Computed values

hexagonal Cu6ZnGa in P-6m2; r2SCAN meta-GGA; ΔE_f: -0.09 eV per atom
orthorhombic Mo2Co5Ir in Amm2; r2SCAN meta-GGA (remark: doubtful: it includes the strain energy of another functional's geometry); ΔE_f: 0.02 eV per atom
cubic Ca3ZnO in Pm-3m; GGA-PBEsol; bulk modulus: 51 GPa
tetragonal SnPb4S3Se2 in I4/mmm; GGA-PBEsol; bulk modulus: 56 GPa
orthorhombic Fe5Ir in Amm2; TM (remark: doubtful: it includes the strain energy of another functional's geometry); ΔE_f: 0.10 eV per atom
hexagonal diamond Si; vdW-DF3-opt1; m_h* (harmonic average over directions): 0.264 m0; vs observed: Si (phase not stated): hole mass = 0.16 m_e (lowest hole mass)
cubic LuCo in Pm-3m; PET-OMat-S (machine-learned potential); Voigt–Reuss–Hill shear modulus: 50.28 GPa; Hill-averaged Young's modulus: 129.0 GPa; E − E(Cmcm): 8.52 meV atom⁻¹; Hill-averaged Poisson ratio: 0.283; polycrystalline P-wave velocity: 3.844 km s⁻¹; polycrystalline transverse sound velocity: 2.114 km s⁻¹
Ga3BN2P2 in P3m1; SevenNet-l3i5 (machine-learned potential); V/N: 13.6 Å3/atom
tetragonal La2Ru4GeSb3 in P-4m2; SevenNet-0 (machine-learned potential); lowest ω_opt(Γ) (< 0 if imaginary): 47.58 cm⁻¹
Cd4Mg3S2Se5 in R3m; PET-OMat-S (machine-learned potential); C44: 32.75 GPa; Hill-averaged Poisson ratio: 0.276; polycrystalline P-wave velocity: 4.499 km s⁻¹; polycrystalline transverse sound velocity: 2.503 km s⁻¹; elastic Debye temperature θ_D: 297.6 K
triclinic ordered PbSn0.5Si1.5C3 in P1; r2SCAN+rVV10+SOC; ΔE_f: 0.81 eV per atom
tetragonal HfTa2Zn3 in P4/mmm; GGA-PBEsol; lowest ω_opt(Γ) (< 0 if imaginary): 86.52 cm⁻¹
tetragonal KScNb2O6 in I-42m; DFT-LDA; DOS within ~0.2 eV of E_F: 0.604 states/eV per atom
rhombohedral ScNiO3 in R3c; rSCAN; DOS within ~0.2 eV of E_F: 0.142 states/eV per atom; spin polarization around the Fermi energy: 100 %; largest single-site spin moment (m_max): 0.940 μB
tetragonal Cr4Sn in I4/m; HSE06 hybrid DFT; DOS within ~0.2 eV of E_F: 0.351 states/eV per atom; Voigt–Reuss–Hill shear modulus: 131.4 GPa; Hill-averaged Young's modulus: 331.1 GPa; C11: 400.0 GPa; C12: 143.3 GPa; C13: 139.8 GPa
monoclinic NaTiSe4 in P21/c, +1% isotropic strain within the (010) plane; GGA-PBEsol; V/N: 23.8 Å3/atom; vs observed: unstrained NaTiSe4 (P21/c): volume = 23.86 Å³/atom (diffraction)